Computed values

With SevenNet-l3i5 (machine-learned potential), we obtain for AlCu<sub>2</sub>Ag (P3m1, no. 156) (at 7.5 GPa) a volume of 13.3 Å³/atom.
With r²SCAN, we obtain for ZrTa5C6 (P-3m1) (-2% biaxial strain in the (0001) plane) a volume of 11.1 Å³/atom.
With revPBE+D3(BJ), we obtain for AlAgOSe (Pmm2, no. 25) a volume of 23.3 Å³/atom.
With GGA-PBEsol, we obtain for RbLiMgF4 (P4/mmm) a volume of 14.9 Å³/atom.
Calculations on ordered Sn<sub>0.25</sub>Si<sub>0.75</sub>O<sub>2</sub> (C2, no. 5) (-0.5% uniaxial strain along [001]) with rigid-ion Morse (force field) yield a volume of 14.7 Å³/atom.
With LAK, we obtain for rutile germanium dioxide (P4<sub>2</sub>/mnm, no. 136) a volume of 9.6 Å³/atom. As measured, GeO2 (P42/mnm) has a volume of 9.20 Å³/atom (diffraction).
Calculations on LiCu2 (P6/mmm) with SevenNet-l3i5 (machine-learned potential) yield a volume of 12.8 Å³/atom.
With GGA-PBEsol, we obtain for Ta (Im-3m) a volume of 17.7 Å³/atom. As measured, it has a volume of 18.06 Å³/atom (diffraction).